Calculated properties

Compound, Symmetry, Case, Functional, Remark, Result, experimental value
BaCaCdAs2, Cmc2_1, -, M11, -, theoretical band-gap energy 5.57 eV, -
YRu6P4, P-6m2, -, AM05, -, mean density of states in a window of roughly ±0.4 eV centred on EF 0.468 states/eV per atom, -
CuGaI4, I-4, -, PBEsol, -, atomic volume 35.5 Å³ per atom, volume 35.91 Å³/atom (diffraction)
Y3RuZn2, P4/mmm, -, vdW-DF3-opt2, -, atomic volume 21.1 Å³ per atom, -
BaNbSbO6, Cm, -, LDA, -, ΔE_mix vs. C2/m BaNb2O6 and C2/m BaSb2O6 21.11 meV/atom, -
LiAg2Ga3O6, C2/m, -, PBEsol, -, calculated density 6.279 g/cm^3; average nearest-neighbor distance 1.985 Å; unit-cell parameter a 5.176 Å; b 8.970 Å; c-axis lattice parameter 6.259 Å; conventional-cell β 106.1 deg, -
NaIn2ClBr2, I4/mmm, -, PBEsol, doubtful: two programs disagree under PBEsol, frequency of the lowest Γ-point optical mode (negative values denote imaginary frequencies) -49.66 1/cm, -
BiGaTe3, Cmc21, -, r2SCAN+rVV10, -, harmonic average of the effective mass of holes over crystal directions 0.643 m_e, -
Zr3N2, R3m, -, r2SCAN+rVV10, -, theoretical band-gap energy 0.00 eV, -
TiPtSi, F-43m, "(001) in-plane biaxial strain of +1%, no out-of-plane cell relaxation", DD-RSH-CAM, -, theoretical minimum direct band gap 2.433 eV, -
BaHfN2, I-42d, -, HSE06, -, theoretical band-gap energy 3.13 eV, "BaHfN2 (P4/nmm): band gap 2.17 eV (polycrystal, optical absorption edge)"
Ga5Al3Sb4As4, Amm2, -, r2SCAN, -, theoretical band-gap energy 0.62 eV, -
TiTaMoRh, F-43m, -, r2SCAN, -, E_form -0.51 eV atom⁻¹, -
NbCu2, I4/mmm, lattice fixed to that of NbPt2, r2SCAN, without LO-TO splitting, highest phonon wavenumber at q = 0 (without LO–TO splitting) 184 1/cm, -
ordered Sn0.125Si0.875, P3m1, +2.4% isotropic strain within the (0001) plane, r2SCAN, -, total energy per atom referenced to zero strain 15.40 meV/atom; avg. in-plane stress (+ = tension) 4.550 GPa, -
ZrAl3-type Pd3In, -, +2% isotropic strain within the (100) plane, optB86b-vdW, -, total energy per atom referenced to zero strain 6.432 meV/atom; avg. in-plane stress (+ = tension) 3.103 GPa, -